Simulation summary

Crystal & Symmetry & Case & experimental value & Method & Remark & Result \\
\hline
hcp zinc & - & - & volume 15.21 Å³/atom (diffraction) & WC & - & volume per atom 14.1 Å3/atom \\
C15 Al$_2$Sc & - & - & - & DFT-PBEsol & - & Poisson's ratio (Voigt–Reuss–Hill average) 0.186; polycrystalline longitudinal sound velocity 7.875 km s⁻¹; v$_t$ (polycrystal) 4.890 km s⁻¹; elastic-constant Debye temperature T$_D$ 614.8 K \\
B3 aluminum antimonide & - & at 1 GPa & AlSb (zincblende, F-43m) at ambient pressure: smallest direct gap 2.22 eV & rSCAN & - & computed minimum direct band gap 2.174 eV \\
HgCdS$_2$ & P$\bar{4}$m2, tetragonal & - & - & PET-OMAD-S (machine-learned potential) & without LO-TO splitting & highest Γ-point phonon frequency 277 cm⁻¹ \\
B19 MoIr & Pmma & - & - & PET-OMAD-S (machine-learned potential) & without LO-TO splitting & highest Γ-point phonon frequency 233 cm⁻¹ \\
MgGeN2 & P3m1 & +0.75% biaxial strain in the (0001) plane & - & DFT-PBEsol & - & second-order elastic constant C$_{44}$ 55.85 GPa; strain energy 1.257 meV atom⁻¹; average of the two in-plane principal stresses (tension taken as positive) 2.266 GPa; Poisson's ratio (Voigt–Reuss–Hill average) 0.272; polycrystalline longitudinal sound velocity 7.239 km s⁻¹; v$_t$ (polycrystal) 4.048 km s⁻¹ \\
Na3As-type sodium phosphide & - & +1% biaxial strain in the (0001) plane & unstrained Na3P (P63/mmc): volume 23.32 Å³/atom (165 K, diffraction) & DFT-r2SCAN & - & volume per atom 23.6 Å3/atom \\
AlBP$_2$ & P$\bar{4}$m2, tetragonal & +1% uniaxial strain along [100] & - & DFT-PBEsol & - & computed energy gap 0.51 eV \\
ZnBeS$_2$ & P3m1, trigonal & +3% biaxial strain in the (0001) plane, other dimensions held & - & DFT-PBEsol & - & strain energy 16.56 meV atom⁻¹; average of the two in-plane principal stresses (tension taken as positive) 5.335 GPa \\
Ba & Fm-3m & - & - & DFT-PBE & - & second-order elastic constant C$_{44}$ 9.76 GPa \\
zinc-blende gallium arsenide & - & - & highest zone-centre phonon 268.2 cm⁻¹ (far-infrared ellipsometry) & DFT-PBEsol & without LO-TO splitting & highest Γ-point phonon frequency 268 cm⁻¹ \\
TiNb2N3 & P-6m2 & - & - & PET-OMAD-S (machine-learned potential) & - & ΔH$_f$ -1.46 eV atom⁻¹ \\
SrF2 & Fm-3m & on the lattice of HgF2 & - & PBEsol+D3(BJ) & - & average electron effective mass 0.51 m0 \\
Al$_2$TiTa & P4/mmm, tetragonal & 1 + 1 superlattice & - & PET-OMat-S (machine-learned potential) & - & polycrystalline shear modulus in the Voigt-Reuss-Hill approximation 68.91 GPa; isotropic Young's modulus in the Voigt–Reuss–Hill (VRH) scheme 175.4 GPa; second-order elastic constant C$_{11}$ 262.6 GPa; second-order elastic constant C$_{12}$ 42.11 GPa; second-order elastic constant C$_{13}$ 97.31 GPa; second-order elastic constant C$_{33}$ 167.8 GPa \\
beta-lead fluoride & - & at 10 GPa & PbF2 (cubic, Fm-3m) at ambient pressure: Debye temperature 219 K; PbF2 (fluorite, Fm-3m) at ambient pressure: longitudinal speed of sound 3.407 km/s (298 K, Hill average of single-crystal elastic constants, resonance), transverse speed of sound 1.72 km/s (polycrystal) & PET-OMAD-S (machine-learned potential) & - & polycrystalline longitudinal sound velocity 4.078 km s⁻¹; v$_t$ (polycrystal) 1.520 km s⁻¹; elastic-constant Debye temperature T$_D$ 206.5 K \\
CaBe2P2 & P-3m1 & - & - & DFT-PBEsol & - & computed energy gap 0.62 eV \\